DFT results

At the DFT-HSE06 level, NiSi [Pmmn] shows a calculated VBM–CBM gap of 0.0 eV. In experiments on NiSi (Pnma), the band gap is 0 eV (a metal, no gap).
According to DFT-r2SCAN, CsKNbVN₄ [F4̄3m] (1/1 superlattice) has a calculated VBM–CBM gap of 1.3 eV.
At the DFT-PBEsol level, MoCr₂ [Fd3̄m] shows a calculated VBM–CBM gap of 0.0 eV.
According to DFT-HSE06, Ca₂MoSeO₈ [P2/c] (2/2 superlattice) has a calculated VBM–CBM gap of 5.2 eV.
According to DFT-HSE06, Ni₂In₃ [P3̄m1] has a calculated VBM–CBM gap of 0.0 eV.
At the HSE06+D3(BJ) level, a sheet of nickel(II) telluride (NiTe) (two monolayers stacked with a 180° twist, tellurium above nickel) shows a calculated VBM–CBM gap of 0.0 eV.
According to DFT-PBEsol, Hf2ZrGeN4O2 [P4mm] (1 + 1 superlattice) has a calculated VBM–CBM gap of 0.0 eV.
At the DFT-r2SCAN level, Pd2S [P63/mmc] shows a calculated VBM–CBM gap of 0.0 eV.